GaAl2N3 [P3m1, No. 156] / HSE06 / theoretical widest DOS gap near the Fermi level E_F 4.499 eV / theoretical energy gap between occupied and unoccupied states 4.499 eV [expt.: GaAl2N3 (alloy, P63mc): band gap = 4.87 eV (film, optical transmittance and reflectance)]
CdZnSe2 [R3m, No. 160], Ga_Cd, 1-in-7 replacement / LDA / theoretical widest DOS gap near the Fermi level E_F 0.468 eV / theoretical energy gap between occupied and unoccupied states 0.000 eV [expt.: undoped CdZnSe2 (alloy, F-43m): band gap = 2.1 eV (experimental value quoted from Adachi's 2009 compilation)]